We ran PBEsol on a 2D sheet of Mo3TaS4Se4 (remark: doubtful) and found that its WF is 5.43 eV. We ran r²SCAN+SOC on a (11-20)-oriented AlPt2Ba2 surface (R-3m, no. 166) (slab thickness = 8.7 Å) and found that its WF is 2.37 eV. When a 2D sheet of TiTe2 (R-3m, no. 166) (4L) is calculated with r²SCAN+D3(BJ), the WF is 4.96 eV. Measurements on TiTe2 (1T-CdI2 type, P-3m1) find a work function of 5.5 eV ((001) face, very-low-energy electron diffraction). We ran PBEsol on the (001) surface of Ti4Mo (P21/m) (8.0 Å film) and found that its WF is 3.38 eV. We ran HSE06 on a (010)-oriented RuSr3C4 surface (C2/m, no. 12) (slab thickness = 7.5 Å) and found that its WF is 2.38 eV. We ran r²SCAN+D3(BJ) on the (10-10) surface of Hf5In (P-62m) (4.7 Å film) and found that its WF is 3.48 eV. When a (10-11)-oriented NiFe4 surface (R-3m, no. 166) (slab thickness = 8.4 Å) is calculated with r2SCAN, the WF is 4.30 eV. When a (11-20)-oriented GaCr2N surface (R3m, no. 160) (slab thickness = 4.2 Å) is calculated with PBEsol, the WF is 4.28 eV. We ran AM05 on a (11-20)-oriented Ni3PdGeSi surface (P3m1, no. 156) (slab thickness = 7.9 Å) and found that its WF is 4.71 eV. When a 2D sheet of SnPdSe3 is calculated with PBEsol, the WF is 5.08 eV. When a (100)-oriented ordered LaP0.8Sb0.2 surface (C2/m, no. 12) (slab thickness = 6.2 Å) is calculated with r²SCAN+SOC, the WF is 2.93 eV. When a (010)-oriented Ir3B2 surface (Fdd2, no. 43) (slab thickness = 6.0 Å) is calculated with HSE06, the WF is 5.20 eV. We ran LDA on a (110)-oriented CuLa3 surface (P4/mmm, no. 123) (slab thickness = 10.3 Å) and found that its WF is 2.99 eV. When the (10-10) surface of Sc2HfZn6 (P6/mmm) (6.4 Å film) is calculated with optB88-vdW, the WF is 4.29 eV. When a (11-20)-oriented AlCuPt surface (P-3m1, no. 164) (slab thickness = 4.2 Å) is calculated with r²SCAN+SOC, the WF is 4.79 eV. When a slab cut parallel to the (110) plane of TaZrC (roughly 9 angstroms thick, using the ordered phase's crystallographic axes, outermost carbon atoms replaced by germanium) is calculated with HSE06, the WF is 3.85 eV.